ScNbCo4 (F-43m, no. 216), -1% (110) biaxial strain
functional: DFT-HSE06
calculated Eg: 0.0 eV

Zr3GeO8 (I-42m, no. 121), shear strain of +2.25% between the [001] and [110] directions
functional: DFT-PBEsol
calculated Eg: 4.1 eV

TaHf2W3 (P4/mmm, no. 123)
functional: DFT-HSE06
calculated Eg: 0.0 eV

YBiO4 (P2/c, no. 13)
functional: DFT-HSE06
calculated Eg: 2.2 eV

SrSnO3 (R-3, no. 148)
functional: DFT-HSE06
calculated Eg: 4.5 eV
measured: SrSnO3 (Pnma): optical gap 3.88 eV (298 K, direct allowed transition, undoped, UV-visible absorption)

Ge3Si3C2 (R3m, no. 160)
functional: DFT-HSE06
calculated Eg: 0.0 eV

Cs2TiBr6 (Fm-3m, no. 225), at the lattice parameters of Cs2ZrBr6
functional: optB88-vdW
calculated Eg: 1.5 eV
measured: unstrained Cs2TiBr6 (vacancy-ordered double perovskite, cubic, Fm-3m): optical gap 1.81 eV (powder, optical absorption)

Li2GaAlSe2S2 (C2, no. 5), at the lattice parameters of Li2InAlSe2S2
functional: DFT-HSE06
calculated Eg: 2.9 eV